{"compound": "HfVO4", "space_group": "P21", "system": "(001) surface, 9.9 Å film", "method": "DFT-HSE06", "remark": "doubtful: the step to a band edge, which was taken from another method's bands, may not hold here", "ionisation energy [eV]": 4.29}
{"compound": "InB₂N₃", "system": "ultrathin sheet", "method": "HSE06@PBE", "EA [eV]": 1.58}
{"compound": "ordered Mg₀.₃₇₅Cd₀.₆₂₅S", "space_group": "#6", "method": "DFT (LDA)", "E_form [eV atom⁻¹]": -0.99}
{"compound": "ordered In₀.₅Ga₀.₅S", "system": "neutral vacancy on the S sublattice (next to 3 Ga) in a sheet, 36-atom simulation cell, with respect to the elemental phases", "method": "MACE-MPA-0 (machine-learned potential)", "defect formation enthalpy ΔH_f [eV]": 2.70}
{"compound": "TaWSi₄(1 0 0) slab", "space_group": "#12", "system": "t_film = 8.0 Å", "method": "DFT-PBEsol", "average distance from each atom to its closest neighbor [angstrom]": 2.560, "film thickness (nucleus to nucleus) [angstrom]": 6.417, "min. internuclear distance [angstrom]": 2.535}
{"compound": "Sn₃Ge₃P₅N₃", "space_group": "#174", "method": "DFT-r2SCAN", "atomic volume [Å3/atom]": 20.4}
{"compound": "rhombohedral Bi(0001) slab", "space_group": "#166", "system": "t_film = 7.8 Å", "method": "revPBE", "work function [eV]": 4.07, "observed": "Bi (rhombohedral, R-3m): work function 4.34 eV"}
{"compound": "H₄FeMnO₄", "space_group": "#10", "method": "r2SCAN+rVV10", "remark": "not the ground state", "highest spin moment of any atom [μB]": 4.275}
{"compound": "Al(1 1 1) slab", "system": "t_film = 14.0 Å", "method": "WC", "density of states within about 0.2 eV of the Fermi energy [states/eV per atom]": 0.466}
{"compound": "AlBN₂(112̄0) slab", "space_group": "#156", "system": "t_film = 5.7 Å", "method": "DFT-PBEsol", "calculated E_gap [eV]": 2.34}
{"compound": "InGaPAs", "space_group": "#8", "system": "Hf-for-In substitution (next to 3 As and 1 P), with 25% hafnium", "method": "DFT-PBEsol", "unit-cell edge length a [angstrom]": 13.42, "unit cell dimension b [angstrom]": 4.061, "c lattice constant [angstrom]": 7.114, "doped-site bond distance d_avg, averaged over the 4 nearest neighbours [angstrom]": 2.552, "per-atom volume change ΔV/V_0 [%]": 0.112}
{"compound": "Mg₆S₃Te₂Se(101̄0) slab", "space_group": "#157", "system": "t_film = 19.2 Å", "method": "HSE06@PBE", "calculated E_gap [eV]": 3.14}
{"compound": "ScAl₂InO₆", "space_group": "#8", "method": "SCAN", "enthalpy of mixing ΔH_mix from the Cm end members ScAl₃O₆ and ScIn₃O₆ [meV/atom]": 29.86}
{"compound": "ordered AlP₀.₅As₀.₅", "space_group": "#156", "system": "neutral vacancy on the As sublattice (site 2 of 2), simulation box of 32 atoms", "method": "PBEsol+D3(BJ)", "remark": "doubtful: the moment doesn't fit the electron count, so bands are partly filled on this k-mesh", "net spin magnetization integrated over the cell [μB]": 0.779, "highest spin moment of any atom [μB]": 0.046}
{"compound": "In₂Al₃GaSe₄S₂", "system": "ultrathin sheet", "method": "HSE06@PBE", "remark": "doubtful", "EA [eV]": 3.64}
{"compound": "Sn₂Ge₃Se₂Te₃", "space_group": "#8", "method": "DFT-PBE", "remark": "doubtful: it includes the strain energy of another functional's geometry", "E_form [eV atom⁻¹]": -0.19}
{"compound": "wurtzite AlAs(112̄0) slab", "system": "t_film = 10.0 Å", "method": "DFT-HSE06", "EA [eV]": 3.69, "observed": "AlAs (zincblende, F-43m): electron affinity 3.5 eV (298 K)"}
{"compound": "HfTiO4", "space_group": "C2/m", "system": "(001) surface, 14.4 Å film", "method": "MACE-MPA-0 (machine-learned potential)", "γ_surf [J/m2]": 1.60}
{"compound": "InGa₄AlP₆", "space_group": "#146", "system": "Pb-for-Ga substitution (site 1 of 2), site fraction 1/8", "method": "DFT-r2SCAN", "unit-cell edge length a [angstrom]": 6.823, "c lattice constant [angstrom]": 19.60, "doped-site bond distance d_avg, averaged over the 4 nearest neighbours [angstrom]": 2.673, "per-atom volume change ΔV/V_0 [%]": 3.747}
{"compound": "Na₂MgSiO₄", "space_group": "#7", "method": "DFT-r2SCAN", "atomic volume [Å3/atom]": 12.5, "observed": "volume 12.65 Å³/atom (diffraction)"}
{"compound": "InGaN2", "space_group": "Cm", "system": "(010) surface, 8.4 Å film", "method": "DFT-PBEsol", "average distance from each atom to its closest neighbor [angstrom]": 1.960, "film thickness (nucleus to nucleus) [angstrom]": 7.038, "min. internuclear distance [angstrom]": 1.849}
{"compound": "Ba2CaPbO", "space_group": "P4/mmm", "method": "MACE-MPA-0 (machine-learned potential)", "E_form [eV atom⁻¹]": -1.42}
{"compound": "rock-salt AgCl(0 0 1) slab", "space_group": "#225", "system": "t_film = 16.3 Å", "method": "PW91", "ionisation energy [eV]": 5.55, "observed": "AgCl (Fm-3m): ionisation energy 7.55 eV (UPS)"}
{"compound": "Mg₃CdZn₂Se₆", "space_group": "#156", "system": "neutral Mg-on-Zn antisite defect (site 2 of 2), 36-atom simulation cell, with respect to the elemental phases", "method": "optB88-vdW", "remark": "doubtful: it includes the strain energy of another functional's geometry", "defect formation enthalpy ΔH_f [eV]": -1.39}